How well do first-principles methods describe Ir4Ga8B (I41/acd)?

Volume. Calculations give 14.76 Å³/atom with DFT (r2SCAN). In the lab it is 14.76 Å³/atom (diffraction).